| compound | space group | system | functional | V/N [Å³ per atom] | measured |
|---|---|---|---|---|---|
| perovskite KMgF3 | Pm-3m | at 6 GPa | PBE | 12.6 | KMgF3 (Pm-3m) at ambient pressure: volume 12.67 Å³/atom (diffraction) |
| NaCl-type CaS | - | pressurized to 2 GPa | r²SCAN | 22.5 | CaS (Fm-3m) at ambient pressure: volume 23.03 Å³/atom (diffraction) |
| AlBN2 | P-4m2 | - | PBE | 8.2 | - |
| CdZnTe2 | P-4m2 | - | Stillinger-Weber (force field) | 31.1 | - |
| Sc3GaN4 | I4/mmm | - | PET-OMAD-S (machine-learned potential) | 10.8 | - |
| VTaNbC3 | No. 107 | - | PBEsol | 10.4 | - |
| Mo2RhPt | No. 99 | - | PET-MAD-S 1.6 (machine-learned potential) | 15.0 | - |
| NbRe | No. 67 | - | r²SCAN | 16.2 | - |